First-principles data

With r2SCAN+rVV10, we obtain for InS4Sb (P2/m, No. 10) a cell volume per atom of 23.0 Å³ per atom. Calculations on D88 Si3Zr5 with DFT-r2SCAN yield a G-modulus of 88 GPa and a modulus of elasticity of 217 GPa. In the lab, it shows a Young's modulus of 220 GPa. With DFT-r2SCAN, we obtain for Sr3IrO6 (P21/c) a cell volume per atom of 14.7 Å³ per atom. Calculations on orthorhombic NiSiTi with DFT-r2SCAN yield a G-modulus of 115 GPa and a modulus of elasticity of 286 GPa. Calculations on H-BLaO3 with DFT-r2SCAN yield an ion-clamped dielectric constant (r²SCAN) of 3.49. Calculations on O7W2Y2 (R3m, No. 160) with DFT-r2SCAN yield a cell volume per atom of 12.2 Å³ per atom. Calculations on ordered Sc0.25Al0.75N (Cm, No. 8) with DFT-HSE06 yield a cell volume per atom of 11.3 Å³ per atom. Calculations on ordered Mg0.25Hg0.25Zn0.5Se (I-42m, No. 121) with strained cells' levels (r2SCAN, without spin-orbit coupling) yield an electron DP constant of 4.8 eV. Calculations on CaSnSr (Pnma, No. 62) with DFT-HSE06 yield a computed electronic band gap of 0.68 eV. With r2SCAN+rVV10, we obtain for B2Fe5Ge (I4/mcm, No. 140) a net spin moment of 1.46 μ_B/atom. Calculations on Nb2PRbSe10 (Pc, No. 7) with HSEsol yield a computed electronic band gap of 1.76 eV. With r2SCAN, from the optical spectrum, we obtain for GeV5 (Cmmm, No. 65) a Drude plasma energy ħω_p of 3.22 eV. With DFT-r2SCAN, we obtain for BeHf3N (Cmcm, No. 63) a ΔHf of -0.92 eV/atom. With DFT-r2SCAN, we obtain for the (21-31) face of Mn3Si2V3 (R32, No. 155) a specific surface energy of 2.27 J m-2. Calculations on CdI2-type Te2Ti with r2SCAN+D4 yield a net spin moment of 0.00 μ_B/atom. With Ziman's formula (on r2SCAN's electron-phonon coupling, with PBEsol's spin-orbit correction), we obtain for YOs2SiC (Cmcm) a (1/ρ)(dρ/dT) of the phonon-limited resistivity at room temperature in r2SCAN with any SOC correction of 0.390 % per K. With DFT-r2SCAN, we obtain for MnInAlS4 (I-4) a lowest optical phonon frequency of 92 cm^-1. Calculations on AgCd2InS4 (Cm, No. 8) with DFT-r2SCAN yield a computed electronic band gap of 0.59 eV. Calculations on Mn4Si4ThY3 (P4mm, No. 99) with DFT-r2SCAN yield a maximum atomic magnetic moment μ_max of 3.60 μB, a volume magnetization μ0M of 0.00 T, a modulus of the electron spin polarization P(EF) of 0.00 % and an E(lowest non-FM order) − E(FM) of -151 meV per magnetic atom. Calculations on La3ScSe6 (R-3) with r2SCAN+rVV10 yield a computed electronic band gap of 2.48 eV. Calculations on Mg3MnTe4 (P-4m2, No. 115) with r2SCAN, with PBEsol+U's ε∞ yield a wavenumber of the highest vibrational mode at the Brillouin zone center with TO–LO splitting of 288 cm^-1 and a static birefringence of 0.0087. With DFT-HSE06, we obtain for wurtzite BP a computed Eg^dir of 3.62 eV. When BP (F-43m) is measured, the smallest direct gap is 4.25 eV (film, photo- and electroreflectance). With DFT-r2SCAN, we obtain for AlAsSZn (I2_12_12_1, No. 24) a mass per unit volume of 3.88 g cm⁻³, an E_hull (compound itself excluded from the hull) of 33 meV/atom and an E_coh of 3.49 eV/atom. Calculations on cubic EuF2 with DFT-r2SCAN yield a mass per unit volume of 6.44 g cm⁻³, an E_hull (compound itself excluded from the hull) of -78 meV/atom and an E_coh of 5.40 eV/atom. Experimentally, it has a density of 6.495 g/cm³ (293 K).